Q: What does r²SCAN give for Hf3ZrO8 in Cmmm?
A: The longest Zr–neighbour distance in the first coordination sphere is 2.200 Å.

Experiment gives unstrained WMoS4 (alloy, P63/mmc) a smallest direct gap of 1.85 eV (photoluminescence).
Task: estimate the GFN1-xTB (tight binding) result for WMoS4 in P-6m2 (+2% biaxial strain in the (0001) plane) (remark: doubtful: it relaxed to a cell whose proportions differ from the given one's by over 8%).
Answer: calculated min. direct gap 0.913 eV

Q: What does PET-OMat-S (machine-learned potential) give for CdHgS2 in P3m1?
A: The Hill shear modulus is 16.40 GPa, the VRH Young's modulus is 44.47 GPa, the elastic stiffness coefficient c11 is 74.12 GPa, the elastic stiffness coefficient c12 is 43.40 GPa, the elastic stiffness coefficient c13 is 35.49 GPa and the elastic stiffness coefficient c33 is 85.22 GPa.

Q: What does PBE+D3(BJ) give for In2Ga6TeSe7 in P3m1 (sheared by +3.6% between the [1-100] and [0001] axes)?
A: The mh* (harmonic average over directions) is 0.145 m₀, the ΔE vs. the undeformed cell is 0.966 meV/atom and the shear component of the stress tensor is 0.282 GPa.

Task: estimate the PET-MAD-S 1.6 (machine-learned potential) result for ZrVSiGe in Pmm2.
Answer: lowest ω_opt(Γ) (< 0 if imaginary) 62.34 cm-1

Q: What does r²SCAN give for YSc2In2N5 in I4mm?
A: The calculated band gap is 1.05 eV.

Q: What does LDA (VWN) give for Nb2W2Mo in I4/mmm (biaxially strained by +3% in the (001) plane)?
A: The mean density of states in a window of roughly ±0.2 eV centred on EF is 0.566 states/eV per atom.

When unstrained TiN (NaCl type, Fm-3m) is measured, the Young's modulus is 390 GPa. When unstrained TiN (cubic, Fm-3m) is measured, the shear modulus is 192 GPa and the Poisson's ratio is 0.19.
Task: estimate the SevenNet-0 (machine-learned potential) result for titanium mononitride in Fm-3m (same cell size and shape as HfN).
Answer: Hill shear modulus 62.69 GPa, VRH Young's modulus 156.0 GPa, elastic stiffness coefficient c11 162.8 GPa, elastic stiffness coefficient c12 70.81 GPa, elastic stiffness coefficient c44 77.17 GPa and polycrystalline Poisson's ratio ν (Hill average) 0.244

Q: What does r²SCAN give for Ti2WMoC4 in C2/m (biaxially strained by +1% in the (001) plane)?
A: The mean density of states in a window of roughly ±0.2 eV centred on EF is 0.313 states/eV per atom, the ΔE vs. the undeformed cell is 4.229 meV/atom and the half-trace of the in-plane stress tensor (compression negative) is 6.704 GPa.

Task: estimate the PBE0 result for Li2Cu2NCl in Immm (under biaxial strain of +1.5% in the (010) plane, other dimensions fixed).
Answer: calculated min. direct gap 3.466 eV

Q: What does GFN1-xTB (tight binding) give for SiGe in P-3m1 (uniaxial [0001] strain of -3%)?
A: The cell volume per atom is 22.8 Å³/atom.

Task: estimate the rigid-ion Morse (force field) result for CoNi5O6 in P-3m1 (-1.2% biaxial strain in the (0001) plane).
Answer: ΔE vs. the undeformed cell 3.254 meV/atom and half-trace of the in-plane stress tensor (compression negative) -4.789 GPa

Measurements on unstrained NaCl (NaCl type, Fm-3m) find a band gap of 8.5 eV.
Q: What does GW (G0W0 from PBE) give for rock-salt NaCl (same cell size and shape as AgCl)?
A: The calculated min. direct gap is 8.552 eV.

Task: estimate the r²SCAN result for cubic perovskite AgMgF3 in Pm-3m.
Answer: polycrystalline Poisson's ratio ν (Hill average) 0.294, vL (polycrystal) 5.438 km s⁻¹, polycrystalline transverse sound velocity 2.936 km s⁻¹ and elastic-constant Debye temperature TD 427.6 K

Task: estimate the TPSS result for YLuSi2O7 in C2 (uniaxial [001] strain of +0.8%).
Answer: mh* (harmonic average over directions) 2.542 m₀, ΔE vs. the undeformed cell -0.236 meV/atom and uniaxial stress (tension positive) 0.999 GPa

Q: What does PBEsol+SOC give for a sheet of SnSSe (+1.5% biaxial strain in its plane) (remark: doubtful)?
A: The mh* (harmonic average over directions) is 0.338 m₀.